First-principles data

compound	space group	case	functional	remark	result	measured
Ta₆PtAl	Pm3̄, cubic	-	GGA-PBEsol	doubtful	density of states within about 0.2 eV of the Fermi level 1.222 states/eV per atom	-
Th₂SbN₂	I4/mmm, tetragonal	(001) in-plane biaxial strain of -1%	r2SCAN meta-GGA	-	density of states within about 0.2 eV of the Fermi level 0.178 states/eV per atom; energy relative to the unstrained cell 2.824 meV/atom; mean in-plane stress, positive in tension -2.008 GPa	-
La₃TlC	Pm3̄m, cubic	-	GGA-PBEsol	-	density of states within about 0.2 eV of the Fermi level 0.731 states/eV per atom; shear modulus (Hill average) 36.54 GPa; Young's modulus (Hill average) 91.24 GPa; elastic constant C11 113.9 GPa; elastic constant C12 33.80 GPa; elastic constant C44 34.35 GPa	-
MnNiAgGe	F4̄3m, cubic	-	DFT-LDA	-	density of states within about 0.2 eV of the Fermi level 0.494 states/eV per atom; mean Fermi velocity 4.488 10⁵ m/s; spin polarisation near the Fermi level 5.39 %; largest spin moment on one atom 3.469 μB	-
Pd5PbGa	R3m	-	GGA-PBE	-	density of states within about 0.2 eV of the Fermi level 0.500 states/eV per atom	-
TiMoN	I4₁md, tetragonal	(001) in-plane biaxial strain of -0.8%	DFT-LDA	-	density of states within about 0.2 eV of the Fermi level 0.898 states/eV per atom	-
NiFe	C2/m, monoclinic	-	GGA-PBEsol	-	density of states within about 0.2 eV of the Fermi level 0.875 states/eV per atom; mean Fermi velocity 3.021 10⁵ m/s; spin polarisation near the Fermi level -60.89 %; largest spin moment on one atom 2.602 μB	Fe0.5Ni0.5 (alloy, Fm-3m): ordered moment 2.54 μB (single crystal, for Fe, 300 K, disordered, neutron scattering)
ZrVSiGe	Pmm2, orthorhombic	-	optB86b-vdW	-	density of states within about 0.2 eV of the Fermi level 0.547 states/eV per atom	-
cubic double perovskite Sr₂MnMoO₆	-	-	LAK	-	density of states within about 0.2 eV of the Fermi level 0.326 states/eV per atom; spin polarisation near the Fermi level 6.96 %; largest spin moment on one atom 4.073 μB	Sr2MnMoO6 (P21/c): ordered moment 4.17 μB (for Mn, 1.8 K, neutron powder diffraction)
Heusler ZrCu2Al	Fm-3m	-	WC	-	density of states within about 0.2 eV of the Fermi level 0.317 states/eV per atom; mean Fermi velocity 7.092 10⁵ m/s	-
Mn₂AlAs₃	P6̄m2, hexagonal	under 9 GPa pressure	DFT-LDA	-	density of states within about 0.2 eV of the Fermi level 0.698 states/eV per atom	-
HfMoN₂	P4/mmm, tetragonal	-	r2SCAN meta-GGA	-	density of states within about 0.2 eV of the Fermi level 0.619 states/eV per atom; mean Fermi velocity 4.941 10⁵ m/s	-